Computed values

r²SCAN+rVV10 run on perovskite KCoF3 finished: a = 4.032 Å; vs expt.: a = 4.069 Å
revTPSS run on Tl6SI4 [#128] finished: a = 9.232 Å, cell parameter along the c axis = 9.741 Å; vs expt.: a = 9.176, c = 9.588 Å (293 K, diffraction)
revTPSS run on Re2Al [#139] finished: a = 2.970 Å, cell parameter along the c axis = 9.559 Å; vs expt.: a = 2.98, c = 9.58 Å (powder)
DFT (LDA) run on monoclinic Bi2O3 finished: a = 5.810 Å, unit cell dimension b = 7.962 Å, cell parameter along the c axis = 7.329 Å, interaxial angle β = 112.30 deg; vs expt.: a = 5.849, b = 8.164, c = 7.504 Å (alpha, monoclinic, 300 K, synchrotron powder XRD, on the paper's own axes)
DFT (r2SCAN) run on magnetite (Fe3O4) [Fd-3m] finished: a = 8.350 Å; vs expt.: a = 8.397 Å (298 K)
DFT (PBE) run on TbScO3 [#62] finished: a = 5.753 Å, unit cell dimension b = 7.988 Å, cell parameter along the c axis = 5.468 Å; vs expt.: a = 5.73, b = 7.916, c = 5.464 Å (orthorhombic perovskite, Pnma setting, powder X-ray diffraction, on the paper's own axes)
r²SCAN+rVV10 run on Li3Al2 [#166] finished: a = 4.444 Å, cell parameter along the c axis = 14.118 Å; vs expt.: a = 4.508, c = 14.259 Å
BEEF-vdW run on Zn2In2S5 [#160] finished: a = 3.936 Å, cell parameter along the c axis = 46.680 Å; vs expt.: a = 3.85, c = 46.27 Å (IIIa, 300 K)
rVV10 run on NbMn2 [#194] finished: a = 4.836 Å, cell parameter along the c axis = 7.951 Å; vs expt.: a = 4.87, c = 7.97 Å (C14)
OFR2 run on iridarsenite (IrAs2) [#14] finished: a = 6.070 Å, unit cell dimension b = 6.079 Å, cell parameter along the c axis = 6.172 Å, interaxial angle β = 112.97 deg; vs expt.: a = 6.055, b = 6.072, c = 6.159 Å (powder, on the paper's own axes)
HSEsol run on double perovskite Ba2NiWO6 finished: a = 7.984 Å; vs expt.: a = 8.06 Å (powder, diffraction)
PBE+D3 run on Pb2VO2(SeO3)2Cl [#4] (remark: D3 may have made this false) finished: a = 8.420 Å, unit cell dimension b = 5.334 Å, cell parameter along the c axis = 10.717 Å, interaxial angle β = 111.47 deg; vs expt.: a = 8.333, b = 5.317, c = 10.71 Å (single crystal, 293 K, single-crystal X-ray diffraction, on the paper's own axes)
DFT (PBE) run on Sr2CuO2Cl2 [#139] finished: a = 3.982 Å, cell parameter along the c axis = 16.212 Å; vs expt.: a = 3.97 Å
DFT (PBE) run on NiB [#63] finished: a = 2.947 Å, unit cell dimension b = 7.363 Å; vs expt.: a = 2.93 Å (oC8, on the paper's own axes)
DFT (PBE) run on C15 ScIr2 [#227] finished: a = 7.403 Å; vs expt.: a = 7.348 Å (diffraction)
optB86b-vdW run on SrGa2S4 [Fddd] finished: a = 12.256 Å, unit cell dimension b = 20.509 Å, cell parameter along the c axis = 20.801 Å; vs expt.: a = 12.222, b = 20.501, c = 20.843 Å (orthorhombic layered, single crystal, 293 K, Fddd setting, single-crystal XRD, on the paper's own axes)
LAK run on D019 YAl3 [P63/mmc] finished: a = 6.354 Å, cell parameter along the c axis = 4.543 Å; vs expt.: a = 6.276, c = 4.582 Å
HSEsol run on Ga4SnS7 [#7] finished: a = 7.236 Å, unit cell dimension b = 6.354 Å, cell parameter along the c axis = 12.391 Å, interaxial angle β = 106.47 deg; vs expt.: a = 7.269, b = 6.361, c = 12.408 Å (293 K, X-ray diffraction, on the paper's own axes)
rVV10 run on ErCl3 [#12] finished: a = 6.807 Å, unit cell dimension b = 11.736 Å, cell parameter along the c axis = 6.281 Å, interaxial angle β = 111.18 deg
PBE+D3 run on rock-salt LaS finished: a = 5.818 Å; vs expt.: a = 5.854 Å (cubic)
HSE06+D3 run on body-centered cubic Nb finished: a = 3.234 Å; vs expt.: a = 3.302 Å
LAK run on Ba6SbB3S12 [P21/c] finished: a = 13.130 Å, unit cell dimension b = 21.406 Å, cell parameter along the c axis = 8.645 Å, interaxial angle β = 102.23 deg
PBE+D3 run on BaV2O6·H2O [#19] finished: a = 7.395 Å, unit cell dimension b = 9.000 Å, cell parameter along the c axis = 9.861 Å
r²SCAN0 run on marcasite-type FeSe2 [Pnnm] finished: a = 4.781 Å, unit cell dimension b = 5.820 Å, cell parameter along the c axis = 3.628 Å; vs expt.: a = 4.801, b = 5.787, c = 3.586 Å (single crystal, on the paper's own axes)
revPBE run on defect chalcopyrite HgIn2Se4 finished: a = 6.121 Å, cell parameter along the c axis = 11.958 Å; vs expt.: a = 5.764, c = 11.8 Å (defect chalcopyrite, 298 K)
DFT (r2SCAN) run on Gd3Ga5O12 [Ia-3d] finished: a = 12.376 Å; vs expt.: a = 12.383 Å (cubic, single crystal)
vdW-DF2 run on tetragonal LaOCl [P4/nmm] finished: a = 4.212 Å, cell parameter along the c axis = 7.099 Å; vs expt.: a = 4.107, c = 6.865 Å (powder X-ray diffraction)
r²SCAN+D4 run on tremolite Ca2Mg5Si8O22(OH)2 finished: a = 9.798 Å, unit cell dimension b = 17.985 Å, cell parameter along the c axis = 5.265 Å, interaxial angle β = 104.83 deg
DFT (PBE) run on NaAlGe [P4/nmm] finished: a = 4.185 Å, cell parameter along the c axis = 7.436 Å; vs expt.: a = 4.163, c = 7.415 Å (anti-PbFCl type, single crystal, single-crystal XRD)
LAK run on SnF4 [#139] finished: a = 4.092 Å, cell parameter along the c axis = 7.679 Å; vs expt.: a = 4.048, c = 7.93 Å (SnF4 type)
HSE06+D3 run on K2AgVS4 [#70] finished: a = 5.735 Å, unit cell dimension b = 12.566 Å, cell parameter along the c axis = 21.410 Å; vs expt.: a = 5.807, b = 12.939, c = 22.296 Å (diffraction, on the paper's own axes)
r²SCAN+rVV10 run on post-perovskite CaIrO3 finished: a = 3.163 Å, unit cell dimension b = 9.725 Å, cell parameter along the c axis = 7.270 Å; vs expt.: a = 3.136, b = 9.883, c = 7.299 Å (293 K, diffraction, on the paper's own axes)